DFT results

compound & symmetry & theory & compression modulus [GPa] & measured \\
\hline
CoFe$_{14}$Mn & R3m, rhombohedral & r²SCAN & 169 & - \\
Ni$_3$Co$_4$ & P6$_3$/m, hexagonal & PBEsol & 239 & - \\
Zr2V6Sb9 & P4/nmm & PBEsol & 111 & - \\
CsPtGe & Cmce & r²SCAN & 41 & - \\
defect chalcopyrite zinc selenogallate & - & r²SCAN & 44 & ZnGa2Se4 (defect stannite, I-42m): bulk modulus = 47 GPa (powder, 300 K, high-pressure X-ray diffraction) \\
Cu6ZnSi & P-6m2 & r²SCAN & 159 & - \\
Zn$_2$MgO$_3$ & Cmc2$_1$, orthorhombic & r2SCAN+rVV10 & 144 & - \\
PdZr & Cmcm, orthorhombic & r²SCAN & 147 & - \\
YPd4Si2 & P42/mnm & r²SCAN & 157 & - \\
Sn$_4$Rh$_4$Sr$_3$ & I-43m, cubic & r²SCAN & 86 & - \\
Pt$_2$MgSi & Cmcm, orthorhombic & r²SCAN & 157 & - \\
Fe$_7$Mo$_6$ & R-3m, rhombohedral & r²SCAN & 188 & - \\
IrMo$_2$Ti$_8$ & C2/m, monoclinic & r²SCAN & 152 & - \\
Sc8In7IrF48 & R-3 & r²SCAN & 14 & - \\
Hf$_4$LaN$_6$ & Cmcm, orthorhombic & r²SCAN & 221 & - \\
Rh3Pb2Sb & P6/mmm & r²SCAN & 132 & - \\
Zr$_5$Te$_6$ & P-3m1, trigonal & r2SCAN+rVV10 & 78 & - \\
YFe4Al8 & I4/mmm & r²SCAN & 118 & - \\
HfTi7N8 & Fm-3m & r2SCAN+rVV10 & 296 & - \\
CaSrI$_4$ & P2/m, monoclinic & r2SCAN+rVV10 & 13 & - \\
Ni$_5$SiP & P4/mmm, tetragonal & r²SCAN & 224 & - \\
In$_4$IrSr & Pmma, orthorhombic & r2SCAN+rVV10 & 70 & - \\
Pr$_{2}$CuGa$_{3}$ & P6/mmm & r²SCAN & 75 & - \\
tetradymite (Bi14Te13S8) & R-3 & r2SCAN+D4 & 27 & - \\